Calculated properties

formula & space group & functional & theoretical electronic band gap [eV] & expt. \\
\hline
Sn$_{7}$Hf$_{8}$O$_{32}$N & Fmmm & r²SCANh & 0.4 & - \\
ZrMo2O8 & C2/m & HSE06 & 4.3 & - \\
Al$_{6}$Mg$_{4}$O$_{13}$ & I$\bar{4}$3m & HSE06 & 5.6 & - \\
Ca3Mn2O7 & Cmc21 & HSE06 & 2.7 & band gap = 1.29 eV (polycrystal, 295 K, diffuse reflectance) \\
Zn$_{4}$HgS$_{5}$ & R3m & HSE06 & 2.0 & - \\
CaLa2Te4 & P2/m & r²SCAN+rVV10 & 1.1 & - \\
Ti$_{7}$ZrRa$_{8}$O$_{24}$ & I4mm & HSE06 & 3.3 & - \\
BaKAsO$_{4}$ & Pnma & r2SCAN & 5.0 & - \\
Ga$_{15}$RuSi$_{8}$Te$_{8}$ & C2 & HSE06 & 0.0 & - \\
AlAgP$_{2}$Se$_{6}$ & C2 & HSE06 & 2.0 & AlAgP2Se6 (monoclinic): band gap = 2.42 eV \\
MnAcO$_{3}$ & Pm$\bar{3}$m & r2SCAN & 0.0 & - \\
yttrium difluoride (YF$_{2}$) & I4/mmm & r2SCAN & 0.0 & - \\
OsCePN & P4/nmm & r2SCAN & 0.0 & - \\
Zn$_{2}$CaF$_{6}$ & P$\bar{3}$1m & HSE06 & 7.3 & - \\
LaMo2SbO9 & C2/c & HSE06 & 4.3 & - \\
ZnMgS$_{2}$ & Pna2$_{1}$ & HSE06 & 4.0 & - \\